We ran LDA on GaInN2 (space group P3m1) (P3m1 atomic arrangement with 12% mixed pairs) and found that its mean atomic volume is 13 Å^3/atom.
We ran PBEsol+D3(BJ) on 4H-SiC and found that its mean atomic volume is 10 Å^3/atom. When SiC (24-layer polytype, R3m) is measured, the volume is 10.37 Å³/atom (diffraction).
When TiNbLaKO6 (space group F-43m) is calculated with LAK, the mean atomic volume is 13 Å^3/atom.
When Al6FeMo (space group C2/m) ((100) in-plane biaxial strain of -1.2%) is calculated with LDA, the mean atomic volume is 13 Å^3/atom.